Calculated properties

Y₂MgGe₂ (P4/mbm, tetragonal) by rSCAN (remark: doubtful: it includes the strain energy of another functional's geometry) -> ΔHf -0.90 eV per atom
orthorhombic Ba₂SiO₄, (010) plane strained biaxially by +0.75% by PET-OMAD-S (machine-learned potential) -> V/N 15.9 Å³ per atom [observed: unstrained Ba2SiO4 (Pnma): volume = 15.84 Å³/atom (diffraction)]
ScYSi2O7 (C2) by DFT (PBE) -> electron band mass 2.06 mₑ
AlPO4 (I-42m) by SevenNet-0 (machine-learned potential) (remark: doubtful: it includes the strain energy of another functional's geometry) -> ΔHf -2.34 eV per atom [observed: AlPO4 (phase not stated): formation enthalpy = -1733.8 kJ/mol (single crystal, 298 K)]